Computed values

formula  space group  system  functional  result  measured
orthorhombic CdTi2O5  Cmcm  -  r2SCAN  magnetic moment 0.00 Bohr magnetons per atom  -
cubic Hf3N4  -  -  HSE06 with spin-orbit coupling where it matters, over all directions  average electron effective mass 0.41 mₑ  -
ZnGeAsP  I212121  temperature: 300, mass of: P, mass: 74.9  Boltzmann equation in r2SCAN, with P's mass set to 74.9  orientation-averaged phonon thermal conductivity at 300 K from the Boltzmann transport equation using r²SCAN and a modified mass for one element 22.50 W/m·K; maximum directional κ_L at 300 K from the r2SCAN phonon Boltzmann transport equation with one element's mass modified 23.06 W/m·K; r2SCAN BTE phonon thermal conductivity κ_ph in the direction of poorest heat conduction at 300 K, with one element assigned a different mass 21.67 W/m·K; κ_lat anisotropy ratio (max/min) at 300 K from the r2SCAN phonon BTE with mass substitution on a single element 1.06; κ_lat (avg., isotopically pure, 300 K, r2SCAN-BTE, mass of one element modified) 23.31 W/m·K; mean fractional linewidth ⟨Γ/ω⟩ at T = 300 K from the phonon BTE (r2SCAN, one element assigned a different mass) 0.56 %  -
monoclinic YMn8Fe4  Cm  -  r2SCAN  volume 14.3 A^3/atom  -
trigonal CsTh3Te6  P-31m  -  r2SCAN+rVV10  ΔH_f -1.36 eV atom⁻¹  -
orthorhombic Y3SiSe2  Immm  -  r2SCAN  ΔH_f -1.75 eV atom⁻¹  -
orthorhombic Rb2PdP2  Cmcm  -  r2SCAN  ΔH_f -0.63 eV atom⁻¹  -
LiYB12  Fm-3m  -  r2SCAN  frequency of the lowest Γ-point optical mode -124 cm⁻¹; frequency of the highest optical mode at q = 0 neglecting LO–TO splitting 1316 cm⁻¹  -
tetragonal Be2GeSiP4  I-4  (100) facet  r2SCAN+rVV10  surface formation energy 1.39 J/m²  -
monoclinic Mn2VO5  C2/c  -  r2SCAN+U  frequency of the lowest Γ-point optical mode 84 cm⁻¹  -
monoclinic Ca2Ge3O8  C2/m  -  HSE06  calculated band-gap energy 5.12 eV  -
cubic MgHg3Se4  P-43m  -  r2SCAN+rVV10  bulk elastic modulus 52 GPa  -
HfVBr6  P-31m  -  r2SCAN+U  shear modulus 4 GPa; elastic modulus (E) 11 GPa  -
monoclinic In3MoO7  P21  -  r2SCAN+U, with HSE06's ε∞  static dielectric constant 37.4  -
monoclinic PbCu2CdTe3S  Cm  (021) facet  r2SCAN+rVV10  surface formation energy 0.39 J/m²  -
CaCoIO6  P312  -  r2SCAN  crystallographic density D_x 4.89 g/cc; energy above the convex hull of competing phases -61 meV/atom; atomisation energy per atom 4.20 eV atom⁻¹  -
monoclinic MoPd7  C2/m  -  r2SCAN  ΔH_f -0.08 eV atom⁻¹  -
Li3Sb  P63/mmc  -  r2SCAN's bands fitted to HSE06's (with spin-orbit coupling)  energy gap E_g of the band structure used, at the HSE06+SOC level 0.51 eV  -
tetragonal Ca5Cu2N4  P4/ncc  -  HSE06  calculated lowest direct bandgap 1.20 eV  -
orthorhombic NbReSi  Ima2  -  r2SCAN, from the optical spectrum  ħω_p (Drude) 1.76 eV  -
rhombohedral perovskite LaAlO3  -  -  r2SCAN+rVV10  bulk elastic modulus 206 GPa  bulk modulus = 190 GPa
chalcopyrite AgAlS2  I-42d  -  r2SCANh  calculated band-gap energy 3.18 eV  band gap = 3.13 eV (chalcopyrite)
Li3Sc2  I4/mmm  -  r2SCAN, from the Fermi surface  average Drude plasma frequency 2.72 eV  -
Ti2NbBi  P42/mmc  -  r2SCAN  shear modulus 33 GPa; elastic modulus (E) 90 GPa  -